Within DFT-LDA, U2PtC2 [I4/mmm] is found to have a cell volume per atom of 14.7 Å³ per atom.

chalcopyrite silver gallium sulfide [I-42d] was studied in PET-OMAD-S (machine-learned potential), where its cell volume per atom equals 21.0 Å³ per atom. In experiments on it, the volume is 21.30 Å³/atom (diffraction).

WS2O [Cmme] was studied in HSE12 (remark: doubtful: it relaxed to a cell whose proportions differ from the given one's by over 8%), where its cell volume per atom equals 26.3 Å³ per atom.

Within MACE-MPA-0 (machine-learned potential), Ta2Pd [Fmmm] is found to have a cell volume per atom of 17.1 Å³ per atom.

Within PET-MAD-S 1.6 (machine-learned potential), Cu2ZrS3 [C2/m] is found to have a cell volume per atom of 18.9 Å³ per atom.

Within GGA-PBEsol, BeHg3Te3S [Pm] is found to have a cell volume per atom of 28.9 Å³ per atom.

Within PET-MAD-S 1.6 (machine-learned potential), RbHgF2Br [P21/m] is found to have a cell volume per atom of 25.6 Å³ per atom.

Within GGA-PBEsol, Ca2Zn4Al3Sn [C222] (remark: doubtful: it relaxed to a cell whose proportions differ from the given one's by over 8%) is found to have a cell volume per atom of 19.4 Å³ per atom.

Within GGA-PBEsol, Na2ZnSnS4 [I-42m] is found to have a cell volume per atom of 24.5 Å³ per atom.

Within r²SCAN, Mg5In2Ga [I4/mmm] is found to have a cell volume per atom of 21.4 Å³ per atom.

Within SevenNet-0 (machine-learned potential), Fe3Co8Pd2 [C2/m] is found to have a cell volume per atom of 11.7 Å³ per atom.

Within PET-OMAD-S (machine-learned potential), LaIr [P6_3/mmc] is found to have a cell volume per atom of 25.0 Å³ per atom.

Sr3CaS4 [Cmmm] was studied in WC, where its cell volume per atom equals 25.8 Å³ per atom.

Within GGA-PBEsol, V2Ga3Si [Fdd2] is found to have a cell volume per atom of 15.8 Å³ per atom.

Nb2W2Mo [Fmm2] was studied in PET-OMat-S (machine-learned potential), where its cell volume per atom equals 16.9 Å³ per atom.

CsHg2TlSe4 [I222] was studied in PET-MAD-S 1.6+D3(BJ) (machine-learned potential), where its cell volume per atom equals 34.2 Å³ per atom.